First-principles data

| compound | space group | system | method | remark | result | lab value |
|---|---|---|---|---|---|---|
| BaSrZnCd3Al2Si2 | P1 | - | optB88-vdW | - | electronic density of states near the Fermi level (within about 0.4 eV) 0.283 states/eV per atom | - |
| AuZnRhSc | Pmmm, no. 47 | - | HSEsol | - | theoretical electronic band gap 0.00 eV | - |
| LiRhS2 | P-3m1 | - | PET-MAD-S 1.6 (machine-learned potential) | without LO-TO splitting | highest Γ-point phonon frequency 354 cm^-1 | - |
| Sn₂AgCuSc₂S₆ | Cm, no. 8 | - | GGA-PBEsol | doubtful | εs 40.3 | - |
| Ga₂Zr | P6/mmm, no. 191 | +4.5% shear deformation between [0001] and [112̄0] | HSE | - | lowest zone-center optical phonon frequency (negative if imaginary) 15.38 cm^-1 | - |
| Ca4La4IrRu | I4/mmm | - | r²SCAN | - | unit-cell parameter a 7.862 Å; unit-cell edge length c 11.84 Å; crystallographic density Dx 4.580 g cm⁻³; mean nearest-neighbour (NN) spacing 3.026 Å; minimum first-shell coordination distance d_min of Ru 2.743 Å; distance from Ru to its farthest first-shell neighbor 2.985 Å | - |
| Mg₂SiO₄ | P3̄m1, no. 164 | +0.5% biaxial strain parallel to (0001) | PET-OMat-S (machine-learned potential) | - | isotropic average of the lattice thermal conductivity tensor at 300 K 6.204 W/m-K; lattice thermal conductivity perpendicular to the c axis at 300 K 4.061 W/m-K; c-axis phonon thermal conductivity κph at T = 300 K 10.49 W/m-K; mean phonon thermal conductivity κph at 300 K, excluding phonon-isotope scattering 6.303 W/m-K | unstrained Mg2SiO4 (forsterite, Pnma): thermal conductivity 5.03 W/(m K) (293 K), thermal conductivity 3.3 W/(m K) (ceramic) |
| anatase HfO₂ | I4₁/amd, no. 141 | - | r²SCAN | without LO-TO splitting | highest Γ-point phonon frequency 655 cm^-1 | HfO2 (P21/c): highest zone-centre phonon 773 cm⁻¹ (Raman scattering) |
| ZnNi₂Pt | I4̄m2, no. 119 | - | HSE | - | lowest zone-center optical phonon frequency (negative if imaginary) -234.5 cm^-1 | - |
| Ni₃IrLu₂ | R3̄m, no. 166 | - | r2SCAN-L | - | theoretical electronic band gap 0.00 eV | - |
| PdAuNiSn2 | P3m1 | - | sX-LDA | - | electronic density of states near the Fermi level (within about 0.2 eV) 0.276 states/eV per atom | - |
| Ga₂FeTe₄ | P4̄2m, no. 111 | uniaxial strain ∥ [001]: -3.6% | r²SCAN | not the ground state | average volume per atom 30.3 Å3/atom | - |
| WSi₅C₆ | P3m1, no. 156 | - | PET-MAD-S 1.6 (machine-learned potential) | - | Hill-averaged shear modulus GH 148.6 GPa; E_Hill 362.8 GPa; elastic stiffness coefficient c11 432.9 GPa; elastic stiffness coefficient c12 119.6 GPa; elastic stiffness coefficient c13 87.31 GPa; elastic stiffness coefficient c33 497.4 GPa | - |
| SnZnLi₂Se₂Te₂ | C2, no. 5 | - | r2SCAN+rVV10 | doubtful | me* 0.18 m₀ | - |
| NiZn₅O₆ | C2/m, no. 12 | +3% shear deformation between [100] and [010] | r2SCAN+rVV10 | - | largest local magnetic moment (spin contribution) 1.657 Bohr magnetons; E_strain 2.210 meV/atom; σ_shear 2.479 GPa | - |
| InYAgNaI₆ | R3, no. 146 | -1% biaxial strain parallel to (0001) | PET-MAD-S 1.6 (machine-learned potential) | - | E_strain 0.557 meV/atom; mean in-plane normal stress in the tension-positive convention -0.229 GPa | - |
| Ga₂B₅N₆P | R3m, no. 160 | - | MS-B86bl | - | average volume per atom 8.3 Å3/atom | - |
| ZrGa₂ZnN₄ | I4̄, no. 82 | - | r²SCAN | doubtful | direction-averaged hole mass mh (harmonic mean) 1.069 m₀ | - |
| Bi₂O₃ | R3̄c, no. 167 | - | GGA-PBEsol | - | εs 46.8 | Bi2O3 (P21/c): static permittivity 18.2 (298 K, at 2 MHz) |
| Hf2ZrS3Se3 | P3m1 | at 0.5 GPa | MACE-MPA-0+D3(BJ) (machine-learned potential) | - | average volume per atom 22.7 Å3/atom | - |
| GaInK₂H₄ | Amm2, no. 38 | - | PET-OMAD-S+D3(BJ) (machine-learned potential) | - | average volume per atom 18.1 Å3/atom | - |
| Hf₄Si₃Ge | Pm, no. 6 | lattice fixed to that of Pt₄Si₃Ge | HSE | - | theoretical electronic band gap 0.00 eV | - |
| PdCsI₃ | C2/m, no. 12 | - | SevenNet-0 (machine-learned potential) | doubtful: it relaxed to a cell whose proportions differ from the given one's by over 8% | Hill-averaged shear modulus GH 1.83 GPa; E_Hill 5.04 GPa; Poisson's ratio (Hill) 0.380; vL (polycrystal) 1.500 km s⁻¹; speed of sound (shear waves, polycrystal) 0.661 km s⁻¹; Debye temperature (elastic) 60.59 K | - |
| Ga₃B₄P₇ | I4̄m2, no. 119 | at 6 GPa | GGA-PBEsol | - | lowest zone-center optical phonon frequency (negative if imaginary) 78.95 cm^-1 | - |
| BiTl₂Ag₃O₆ | C2/m, no. 12 | - | r²SCAN | - | formation energy from the elements -0.65 eV atom⁻¹ | - |
| LiLaO2 | R-3m | - | WC | - | average volume per atom 17.8 Å3/atom | - |
| La4Sc | R-3m | at 2 GPa | PET-MAD-S 1.6 (machine-learned potential) | - | average volume per atom 31.7 Å3/atom | - |
| GaCuCl₄ | I4̄, no. 82 | - | GGA-PBEsol | - | lowest zone-center optical phonon frequency (negative if imaginary) 55.06 cm^-1; relative permittivity εr (electronic contribution, averaged over directions) 3.382; zero-frequency electronic refractive index (directional average) 1.839; signed birefringence (nε − nω) 0.079 | - |
| Zn₂Sn₂AsBiSb₂ | C2, no. 5 | - | GGA-PBEsol | without LO-TO splitting | highest Γ-point phonon frequency 231 cm^-1 | - |
| SnAlSe₂ | I4/mcm, no. 140 | - | HSE | - | electronic density of states near the Fermi level (within about 0.4 eV) 0.254 states/eV per atom; highest zone-center phonon frequency of the computed cell 414.1 cm^-1 | - |
| Y₂S₂Se | Immm, no. 71 | - | evGW0@r2SCAN | - | theoretical smallest valence-to-conduction band gap at the same k-point 3.641 eV | - |
| ZnCu₄Er | F4̄3m, no. 216 | lattice fixed to that of ScCu₄Zn | PBEsol+SOC | - | net magnetization 0.41 μ_B/atom | - |